DFT results

Crystal  Symmetry  Case  Functional  Remark  Result  experiment
Hf$_{3}$VSi$_{4}$Ge$_{4}$  C222, #21  -  LAK  -  electronic DOS in a window of about ±0.4 eV centered on the Fermi energy 0.271 states/eV per atom  -
ordered Sn$_{0.25}$Ge$_{0.75}$(11$\bar{2}$0) surface  P3m1, #156  H-capped slab of thickness 4.2 Å  DFT (PBEsol)  -  electron affinity (EA) 2.86 eV  -
Sn$_{3}$SiGe$_{3}$C  P3m1, #156  -  SCAN  doubtful: it includes the strain energy of another functional's geometry  energy of mixing ΔE$_{mix}$ (reference states: Sn$_{3}$SiGe$_{4}$ and Sn$_{3}$SiC$_{4}$, both in space group P3m1) 256.7 meV atom⁻¹  -
Ti2Nb2CN3  I4/mmm  B substituting for N (next to 2 Nb and 4 Ti), 1 in 12  SevenNet-l3i5 (machine-learned potential)  -  substitution energy E$_{sub}$ 2.02 eV  -
ordered In$_{0.5}$Ga$_{0.5}$P(11$\bar{2}$0) surface  P3m1, #156  4.0 Å thin film  r2SCAN meta-GGA  -  calculated minimum direct band gap 2.227 eV  bulk In0.5Ga0.5P (alloy, F-43m): band gap 1.9 eV (295 K)
ordered Ge$_{1.5}$Si$_{1.5}$N$_{4}$  Imm2, #44  neutral vacant N site (site 2 of 4), pure-element reservoirs, 28-atom supercell  PET-OMat-S (machine-learned potential)  -  formation enthalpy 3.45 eV  -
Mn2NH  R-3m  neutral N vacancy, 28-atom cell  r2SCAN meta-GGA  -  electronic DOS in a window of about ±0.4 eV centered on the Fermi energy 0.499 states/eV per atom; spin polarisation near the Fermi level -0.24 %; total spin magnetic moment of the cell 40.85 μ_B; largest atomic spin magnetic moment 2.831 μ_B  -
TiSSe  -  neutral Se vacancy in a sheet, 36-atom cell  DFT (PBEsol)  doubtful  work function Φ 5.41 eV  -